Simulation summary

Within rev-vdW-DF2, the (11-20) face of H6 Mn1 Na1 Rb2 (P-3m1) (5.9 Å film) is found to have a maximum spin magnetic moment on a single atom of 2.092 μB.
Bi substituting for Hg in HgZnSe2 (I-42d) (1 in 10) was studied in r2SCAN meta-GGA, where its energy of substitution equals 1.30 eV.
As2 Ga2 In1 Sb1 (Imm2) was studied in r2SCAN meta-GGA, where its cell length a equals 4.200 angstrom, its cell parameter along the b axis equals 12.70 angstrom, its c-axis lattice parameter equals 5.967 angstrom, its ρ equals 5.485 g/cm3, its mean nearest-neighbour distance equals 2.523 angstrom and its shortest interatomic distance d_min equals 2.461 angstrom.
Au_Ag (13-fold site) in Ag1 Cu2 (C2/m) (1 in 12) was studied in HISS, where its N(E) within ~0.4 eV of E_F equals 0.231 states/eV per atom.
Within DFT (PBEsol), Ru2Co3 (Immm) is found to have a volume of 11.7 A^3/atom.
Neutral Ti_Pd in In1 Pd1 Ti6 (Pm-3) (32-atom cell) was studied in DFT (PBEsol), where its N(E) within ~0.4 eV of E_F equals 1.398 states/eV per atom.
The (100) face of Ag1 Ca1 Sr1 (I4mm) (5.7 Å film) was studied in r2SCAN meta-GGA, where its surface energy equals 0.66 J/m².
Within DFT (PBEsol), CaVF5 (C2/c) is found to have a maximum spin magnetic moment on a single atom of 1.582 μB.
Within r2SCAN meta-GGA, Ba1 Cu2 S4 Sn1 (P3₁21) is found to have a cell length a of 6.390 angstrom and a c-axis lattice parameter of 15.71 angstrom. Experiment gives it a = 6.353, c = 15.788 Å (single crystal, 296 K, single-crystal X-ray diffraction).
Within DFT (PBEsol), In4 Ir1 Rh2 Sr1 (C2/m) is found to have a volume of 21.0 A^3/atom.
Within PBEsol+SOC, ScMnRh2 (Fm-3m) is found to have a magnetic moment per atom of 1.07 Bohr magnetons per atom.
Within r2SCAN meta-GGA, Ni1 Pd1 Si2 (P4mm) is found to have a N(E) within ~0.4 eV of E_F of 0.278 states/eV per atom and a mixing enthalpy with respect to Pmmn NiSi and Pmmn PdSi of 50.59 meV per atom.